Calculated properties

high-temperature clinoenstatite (MgO3Si), (001) surface, 7.4 Å thick film by HSE06@PBE -> computed direct band gap 5.132 eV [experiment: bulk MgO3Si (enstatite, Pbca): band gap 8.8 eV (300 K, normal-incidence specular reflectance)]
hexagonal SeZn(11-20) surface, 7.9 Å thick film by PBE0@PBE -> computed direct band gap 3.911 eV [experiment: bulk SeZn (wurtzite, P63mc): band gap 2.8 eV (300 K, direct)]
InSb(110) surface, 14.1 Å thick film by GGA-PBE -> computed direct band gap 0.402 eV [experiment: bulk InSb (sphalerite, F-43m): band gap 0.18 eV (at Γ)]
Cd2I3Cl in R-3m by MS2 -> computed direct band gap 2.288 eV
Cd4LaNaP4 in P2/m, monoclinic by HSE06@PBE -> computed direct band gap 1.512 eV
ordered Rb0.5K0.5Br0.5I0.5(110) surface in P4/mmm, tetragonal, 14.1 Å thick film by PBE+D3(BJ) -> computed direct band gap 4.097 eV
Al2As3In(100) surface in I-4m2, tetragonal, 8.2 Å thick film by HSE06@PBE -> computed direct band gap 2.083 eV
BiScSe2Te in R3m, rhombohedral by rVV10 -> computed direct band gap 0.708 eV
ordered ZnS0.6Se0.4 in R3m, rhombohedral by GGA-PBE -> computed direct band gap 1.655 eV
ordered GaTe0.5Se0.5 in P3m1, trigonal, sheet, 2-layer-thick film by HSE06@PBE -> computed direct band gap 1.685 eV [experiment: GaTe0.5Se0.5 (alloy, monoclinic, C2/m): band gap 1.8 eV (nanostructure, photoluminescence)]
SiSe2 in I-42d by WC -> computed direct band gap 2.579 eV
Tl2ClBr in R-3m by r²SCAN -> computed direct band gap 2.369 eV
ordered InP0.5Sb0.5(11-20) surface in P3m1, trigonal, 4.4 Å thick film by HSE06+D3(BJ) -> computed direct band gap 2.285 eV
ordered WS1.25Se0.75 in Cm, monoclinic by DFT-LDA -> computed direct band gap 1.040 eV
Mg3CdO4 in C2/m, (010) surface, 6.2 Å film by GGA-PBE -> computed direct band gap 0.962 eV
ST12 Ge(001) surface, H-passivated thin film, t = 9.0 Å by HSE -> computed direct band gap 1.940 eV
AgF4La(11-20) surface in R-3m, rhombohedral, 6.2 Å thick film by PBEsol+D3(BJ) -> computed direct band gap 2.885 eV
AlBaHSi in P3m1, trigonal by HSE03 -> computed direct band gap 1.584 eV
B3 BeTe by GGA-PBE -> computed direct band gap 3.619 eV [experiment: smallest direct gap 4.2 eV]
ordered Ga0.8Al0.2P0.2As0.8(100) surface in Imm2, orthorhombic, 4.0 Å thick film by r²SCAN -> computed direct band gap 2.036 eV
AlNbO4(100) surface in P21, monoclinic, 4.9 Å thick film by HSE -> computed direct band gap 4.538 eV
Cs2O(11-20) surface in R-3m, rhombohedral, 12.8 Å thick film by PBE0@PBE -> computed direct band gap 2.582 eV [experiment: bulk Cs2O (R-3m): smallest direct gap 2.2 eV (powder, 4.2 K, optical absorption)]
1T-HfSe2 in P-3m1, trigonal, sheet, 3-layer-thick film by DFT-LDA -> computed direct band gap 1.299 eV [experiment: bulk HfSe2 (1T, P-3m1): smallest direct gap 2.02 eV (reflectivity)]
ordered In0.5Ga0.5As(100) surface in Pmn21, orthorhombic, 6.2 Å thick film by LAK -> computed direct band gap 0.755 eV [experiment: In0.5Ga0.5As (alloy, F-43m): band gap 0.72 eV (polycrystal, 300 K, direct, n = 5e16 to 2.5e18 cm-3, photoconductivity)]